Simulation summary

Cu4BeZnGe2Se6Te2 (space group Pm), +1.6% biaxial strain in the (001) plane, other dimensions held | PET-OMat-S (machine-learned potential) | elastic strain energy 4.887 meV per atom | direction-averaged in-plane stress σip (positive for tension) 2.054 GPa
Al6InP7 (space group No. 160), [11-20] axis strained uniaxially by +2% | TPSSh | calculated minimum direct band gap 2.670 eV
ordered TaTe1.75S0.25 (space group No. 6), ε_biax = +1.5% in the (001) plane | TASK | electronic density of states near the Fermi level (within about 0.4 eV) 0.450 states/eV per atom
TiSiC2 (space group P63mc) | LDA (remark: doubtful: it includes the strain energy of another functional's geometry) | E_f -0.08 eV/atom
TaS2 (space group No. 42), in the unit cell of CrS2 | GGA-PBEsol | electronic density of states near the Fermi level (within about 0.2 eV) 0.857 states/eV per atom | mean Fermi velocity ⟨vF⟩ 2.531 10⁵ m/s
AuCsTe (space group No. 63) | r²SCAN | calculated band gap 1.94 eV
ordered IrRh2Al1.5Ga1.5 (space group No. 47), [100] axis strained uniaxially by +2.4% | rev-vdW-DF2 (remark: doubtful: the average over energy may be far from the value at the Fermi level itself, and can even change the other way) | electronic density of states near the Fermi level (within about 0.4 eV) 0.345 states/eV per atom
TiS2 (space group No. 137) | MACE-MPA-0+D3(BJ) (machine-learned potential) | bulk modulus K 34 GPa [experiment: TiS2 (P-3m1): bulk modulus = 45.9 GPa]
FeCs2Se2 (space group No. 72) | HSE | total magnetic moment per atom 0.80 μ_B/atom
CoRhMnSi (space group No. 216), ε_biax = -2% in the (001) plane | WC | electronic density of states near the Fermi level (within about 0.2 eV) 0.374 states/eV per atom | mean Fermi velocity ⟨vF⟩ 4.522 10⁵ m/s | spin polarization ratio near the Fermi energy 39.51 % | largest on-site spin moment 3.199 Bohr magnetons
Ir8Fe3 (space group No. 12) | GGA-PBEsol | bulk modulus K 298 GPa
MoNbSe4 (space group No. 164), [11-20] axis strained uniaxially by -0.75% | r²SCAN+D3(BJ) | average volume per atom 21.2 Å³/atom
CuYTe2 (space group No. 164) | r²SCAN | Debye temperature derived from elastic moduli 194.2 K
SnSTe (space group No. 156) | r²SCAN+rVV10 | E_f -0.28 eV/atom
YCs3F6 (space group No. 225) | mTASK (remark: doubtful) | direction-averaged hole mass mh (harmonic mean) 1.419 m_0
In6S7 (space group No. 11), ε_biax = +0.75% in the (001) plane | HSE | calculated band gap 0.87 eV [experiment: unstrained In6S7 (P21/m): band gap = 0.93 eV (optical band-edge spectroscopy)]
Ba3ZnAs2O (space group P4/mmm), at 1 GPa | GGA-PBEsol | median energy of optical excitations 3.399 eV
Sc2GeO5 (space group C2/c), +2% uniaxial strain along [010] | SG4 | average volume per atom 12.7 Å³/atom [experiment: unstrained Sc2GeO5 (C2/c): volume = 12.69 Å³/atom (diffraction)]
Bi4Sc2Ba3 (space group No. 12), ε_biax = +0.75% in the (100) plane | PET-MAD-S 1.6+D3(BJ) (machine-learned potential) | average volume per atom 39.3 Å³/atom
CrNb5HfN7 (space group No. 107) | MACE-MPA-0 (machine-learned potential) | average volume per atom 10.9 Å³/atom
ordered Mo0.5W2.5Ir2Ni (space group No. 8), ε_biax = +2.4% in the (001) plane | GGA-PBEsol | average volume per atom 14.6 Å³/atom
Al3Rh2Fe (space group No. 123) | r²SCAN | unit-cell edge length a 2.930 Å | lattice parameter c 8.806 Å | mass density 7.527 g/cc | average nearest-neighbor distance ⟨dNN⟩ 2.511 Å | min. Fe–1NN distance 2.464 Å | longest Fe bond length in the first coordination shell 2.464 Å
Sc3CP (space group No. 63) | LDA | calculated band gap 0.00 eV
GaMo3C2 (space group No. 194), in the unit cell of V3GaC2 | LDA | calculated band gap 0.00 eV
TaCaO2 (space group No. 12) | GGA-PBEsol (remark: doubtful: it relaxed to a cell whose proportions differ from the given one's by over 8%) | E_f -2.16 eV/atom
ordered Cs0.5K0.5IO3 (space group No. 6), ε_biax = +1.5% in the (001) plane | HSE | calculated band gap 4.37 eV
RbCs2AsF6 (space group No. 225) | r²SCAN | Voigt–Reuss–Hill shear modulus 13.65 GPa | modulus of elasticity (Hill average) 36.32 GPa | C11 74.62 GPa | C12 16.16 GPa | C44 7.74 GPa
Al2Si2O7 (space group No. 227) | HSEsol | calculated band gap 5.40 eV
rock-salt YSe | SevenNet-0 (machine-learned potential) | average volume per atom 24.1 Å³/atom [experiment: volume = 23.19 Å³/atom (diffraction)]
In6P3AsSb2 (space group No. 156) | GGA-PBEsol | Voigt–Reuss–Hill shear modulus 24.35 GPa | modulus of elasticity (Hill average) 63.52 GPa | C11 89.85 GPa | C12 38.92 GPa | C13 31.50 GPa | C33 103.0 GPa
Au4Mg3 (space group Immm) | SevenNet-l3i5 (machine-learned potential) | bulk modulus K 88 GPa
CClN (space group No. 107) | HSE06+D3 (remark: without LO-TO splitting) | maximum zone-center phonon frequency (no LO-TO splitting) 2341 cm⁻¹ [experiment: CClN (Pmmn): highest zone-centre phonon = 2210 cm⁻¹ (polycrystal, 78 K, Raman)]